ordered YSb0.5As0.5 [No. 123]
functional: GGA-PBEsol
GH: 45.51 GPa
modulus of elasticity (Hill average): 113.0 GPa
Γ-point frequency of the computational cell's topmost phonon branch: 207.6 cm⁻¹
alloy formation enthalpy from the Fm-3m parent compounds YSb and YAs: 55.61 meV per atom
Poisson's ratio (Voigt–Reuss–Hill average): 0.242
longitudinal wave velocity of the polycrystalline aggregate: 4.750 km/s

Eu2HfZrP4 [P2/m]
functional: MACE-MPA-0 (machine-learned potential)
remark: not the ground state
GH: 65.25 GPa
modulus of elasticity (Hill average): 156.5 GPa
Poisson's ratio (Voigt–Reuss–Hill average): 0.199
longitudinal wave velocity of the polycrystalline aggregate: 5.101 km/s
transverse elastic wave velocity in the polycrystal: 3.126 km/s
Debye temperature (elastic): 368.4 K

NbNiGe [P4/nmm]
functional: PET-OMat-S (machine-learned potential)
GH: 84.08 GPa
modulus of elasticity (Hill average): 218.8 GPa
c11: 261.7 GPa
c12: 144.5 GPa
c13: 134.7 GPa
c33: 298.9 GPa

Al2Ga5P3Sb4 [No. 160]
functional: PET-OMAD-S (machine-learned potential)
GH: 30.36 GPa
modulus of elasticity (Hill average): 77.83 GPa
c11: 103.5 GPa
c12: 39.40 GPa
c13: 32.78 GPa
c33: 118.2 GPa

barium indium telluride BaIn2Te4 [No. 125]
functional: PET-OMAD-S (machine-learned potential)
GH: 11.60 GPa
modulus of elasticity (Hill average): 29.53 GPa
c11: 35.01 GPa
c12: 14.10 GPa
c13: 12.62 GPa
c33: 47.32 GPa

Ta2NbRu6Pt3 intermetallic [No. 12]
functional: MACE-MPA-0 (machine-learned potential)
GH: 151.5 GPa
modulus of elasticity (Hill average): 388.1 GPa
Γ-point frequency of the computational cell's topmost phonon branch: 220.7 cm⁻¹
alloy formation enthalpy from the P4/mmm parent compounds NbRu2Pt and TaRu2Pt: -1.091 meV per atom
Poisson's ratio (Voigt–Reuss–Hill average): 0.281
longitudinal wave velocity of the polycrystalline aggregate: 5.759 km/s

Ba3As3P3N8O6 [No. 1]
functional: SevenNet-0 (machine-learned potential)
GH: 35.86 GPa
modulus of elasticity (Hill average): 91.22 GPa
Γ-point frequency of the computational cell's topmost phonon branch: 1103 cm⁻¹
alloy formation enthalpy from the P-3 parent compounds Ba3P6N8O6 and Ba3As6N8O6: -1.975 meV per atom
Poisson's ratio (Voigt–Reuss–Hill average): 0.272
longitudinal wave velocity of the polycrystalline aggregate: 4.971 km/s

cerium gold zinc silicide Ce2AuZnSi2 [No. 187]
functional: SevenNet-0 (machine-learned potential)
GH: 26.08 GPa
modulus of elasticity (Hill average): 70.65 GPa
c11: 130.8 GPa
c12: 78.64 GPa
c13: 62.30 GPa
c33: 87.28 GPa

Zn3CdTe3S [No. 38]
functional: PET-MAD-S 1.6 (machine-learned potential)
GH: 20.61 GPa
modulus of elasticity (Hill average): 54.18 GPa
Γ-point frequency of the computational cell's topmost phonon branch: 266.0 cm⁻¹
alloy formation enthalpy from the Amm2 parent compounds CdZn3S4 and CdZn3Te4: 15.28 meV per atom
Poisson's ratio (Voigt–Reuss–Hill average): 0.314
longitudinal wave velocity of the polycrystalline aggregate: 3.746 km/s

half-Heusler lithium zinc nitride
functional: GGA-PBEsol
GH: 93.01 GPa
modulus of elasticity (Hill average): 224.0 GPa
c11: 291.5 GPa
c12: 43.67 GPa
c44: 76.66 GPa

tellurium [No. 152], at 1 GPa
functional: r²SCAN
GH: 16.33 GPa
modulus of elasticity (Hill average): 40.29 GPa
c11: 34.16 GPa
c12: 9.36 GPa
c13: 24.66 GPa
experiment: Te (A8, P3121) at ambient pressure: Young's modulus 41.2 GPa; Te (P3121) at ambient pressure: shear modulus 16.7 GPa (polycrystal, 298 K), C11 34.4 GPa (single crystal), C12 8.45 GPa (single crystal), C13 24.5 GPa (single crystal)

Pb5CdS6 [C2/m]
functional: PET-OMAD-S (machine-learned potential)
GH: 23.64 GPa
modulus of elasticity (Hill average): 62.18 GPa
Poisson's ratio (Voigt–Reuss–Hill average): 0.315
longitudinal wave velocity of the polycrystalline aggregate: 3.416 km/s
transverse elastic wave velocity in the polycrystal: 1.774 km/s
Debye temperature (elastic): 203.0 K

SnGe12Si3 [P3m1]
functional: GGA-PBEsol
GH: 47.97 GPa
modulus of elasticity (Hill average): 117.0 GPa
c11: 140.4 GPa
c12: 40.29 GPa
c13: 27.37 GPa
c33: 154.2 GPa

ordered Hg0.75Zn0.25Te [No. 121]
functional: DFT-LDA
GH: 17.03 GPa
modulus of elasticity (Hill average): 45.74 GPa
c11: 62.04 GPa
c12: 41.74 GPa
c13: 41.77 GPa
c33: 61.61 GPa

AuInSTe [Cc]
functional: MACE-MPA-0 (machine-learned potential)
GH: 7.72 GPa
modulus of elasticity (Hill average): 19.14 GPa
Poisson's ratio (Voigt–Reuss–Hill average): 0.240
longitudinal wave velocity of the polycrystalline aggregate: 1.905 km/s
transverse elastic wave velocity in the polycrystal: 1.114 km/s
Debye temperature (elastic): 116.5 K

Be2Cd3SSe4 [No. 160]
functional: SevenNet-l3i5 (machine-learned potential)
GH: 14.98 GPa
modulus of elasticity (Hill average): 40.72 GPa
c11: 61.68 GPa
c12: 35.73 GPa
c13: 34.71 GPa
c33: 115.2 GPa

Mn2BaP2O [No. 123]
functional: SevenNet-l3i5 (machine-learned potential)
GH: 35.81 GPa
modulus of elasticity (Hill average): 96.08 GPa
Γ-point frequency of the computational cell's topmost phonon branch: 534.0 cm⁻¹
Poisson's ratio (Voigt–Reuss–Hill average): 0.341
longitudinal wave velocity of the polycrystalline aggregate: 5.342 km/s
transverse elastic wave velocity in the polycrystal: 2.622 km/s

MgAgZn2 intermetallic [No. 119]
functional: PET-OMat-S (machine-learned potential)
GH: 21.38 GPa
modulus of elasticity (Hill average): 57.75 GPa
c11: 86.33 GPa
c12: 53.03 GPa
c13: 55.46 GPa
c33: 80.16 GPa

MgRh5 [P-62m]
functional: SevenNet-l3i5 (machine-learned potential)
GH: 58.53 GPa
modulus of elasticity (Hill average): 159.6 GPa
c11: 295.2 GPa
c12: 163.8 GPa
c13: 129.2 GPa
c33: 321.6 GPa

Ti2TaAl intermetallic [No. 225]
functional: MACE-MPA-0 (machine-learned potential)
GH: 69.38 GPa
modulus of elasticity (Hill average): 181.5 GPa
c11: 209.2 GPa
c12: 132.0 GPa
c44: 102.6 GPa
Poisson's ratio (Voigt–Reuss–Hill average): 0.308

yttrium copper tin selenide YCuSnSe3 [No. 40]
functional: SevenNet-l3i5 (machine-learned potential)
GH: 15.32 GPa
modulus of elasticity (Hill average): 39.62 GPa
Γ-point frequency of the computational cell's topmost phonon branch: 185.8 cm⁻¹
Poisson's ratio (Voigt–Reuss–Hill average): 0.293
longitudinal wave velocity of the polycrystalline aggregate: 3.031 km/s
transverse elastic wave velocity in the polycrystal: 1.639 km/s

Zn5CdS4Te2 [No. 156]
functional: GGA-PBEsol
GH: 25.82 GPa
modulus of elasticity (Hill average): 68.06 GPa
c11: 97.09 GPa
c12: 45.63 GPa
c13: 38.88 GPa
c33: 121.1 GPa

Ga5P2As2Sb [No. 119]
functional: PET-OMAD-S (machine-learned potential)
GH: 37.07 GPa
modulus of elasticity (Hill average): 93.60 GPa
c11: 122.4 GPa
c12: 27.75 GPa
c13: 48.17 GPa
c33: 98.70 GPa

Ga2Cd2AgCuSe6 [No. 1]
functional: GGA-PBEsol
GH: 19.32 GPa
modulus of elasticity (Hill average): 52.28 GPa
Γ-point frequency of the computational cell's topmost phonon branch: 261.8 cm⁻¹
alloy formation enthalpy from the Cm parent compounds AgCdGaSe3 and CuCdGaSe3: 3.766 meV per atom
Poisson's ratio (Voigt–Reuss–Hill average): 0.353
longitudinal wave velocity of the polycrystalline aggregate: 3.865 km/s

HfSc5Ru4Ga2 [I4/mmm]
functional: PET-OMat-S (machine-learned potential)
GH: 62.05 GPa
modulus of elasticity (Hill average): 158.3 GPa
Γ-point frequency of the computational cell's topmost phonon branch: 293.5 cm⁻¹
alloy formation enthalpy from the P4/mmm parent compounds Sc3Ru2Ga and Hf3Ru2Ga: -47.77 meV per atom
Poisson's ratio (Voigt–Reuss–Hill average): 0.276
longitudinal wave velocity of the polycrystalline aggregate: 5.165 km/s

Zr2Hf2GeSi [No. 5]
functional: PET-MAD-S 1.6 (machine-learned potential)
GH: 77.84 GPa
modulus of elasticity (Hill average): 190.4 GPa
Γ-point frequency of the computational cell's topmost phonon branch: 309.1 cm⁻¹
alloy formation enthalpy from the I422 parent compounds Hf4GeSi and Zr4GeSi: 4.298 meV per atom
Poisson's ratio (Voigt–Reuss–Hill average): 0.223
longitudinal wave velocity of the polycrystalline aggregate: 4.883 km/s

TaNb5AsBi5 [No. 44]
functional: MACE-MPA-0 (machine-learned potential)
GH: 33.48 GPa
modulus of elasticity (Hill average): 92.06 GPa
Poisson's ratio (Voigt–Reuss–Hill average): 0.375
longitudinal wave velocity of the polycrystalline aggregate: 3.886 km/s
transverse elastic wave velocity in the polycrystal: 1.740 km/s
Debye temperature (elastic): 208.3 K

NbRuSi [P4/nmm]
functional: MACE-MPA-0 (machine-learned potential)
GH: 89.91 GPa
modulus of elasticity (Hill average): 233.2 GPa
c11: 234.4 GPa
c12: 121.6 GPa
c13: 174.9 GPa
c33: 430.1 GPa

silver strontium cadmium chloride Ag2SrCdCl6 [No. 146]
functional: MACE-MPA-0 (machine-learned potential)
GH: 6.34 GPa
modulus of elasticity (Hill average): 17.93 GPa
c11: 47.27 GPa
c12: 30.21 GPa
c13: 28.30 GPa
c33: 44.26 GPa

Ni2LiIO6 [No. 146]
functional: SevenNet-0 (machine-learned potential)
GH: 40.24 GPa
modulus of elasticity (Hill average): 102.4 GPa
c11: 157.8 GPa
c12: 59.71 GPa
c13: 27.91 GPa
c33: 136.2 GPa

francium lutetium silver bromide Fr2LuAgBr6 [No. 225]
functional: PET-MAD-S 1.6 (machine-learned potential)
GH: 10.33 GPa
modulus of elasticity (Hill average): 27.04 GPa
c11: 38.98 GPa
c12: 15.95 GPa
c44: 9.60 GPa
Poisson's ratio (Voigt–Reuss–Hill average): 0.309

cesium potassium aluminum chloride Cs2KAlCl6 [No. 225]
functional: PET-OMAD-S (machine-learned potential)
GH: 9.53 GPa
modulus of elasticity (Hill average): 24.64 GPa
c11: 42.87 GPa
c12: 8.20 GPa
c44: 6.24 GPa
Poisson's ratio (Voigt–Reuss–Hill average): 0.292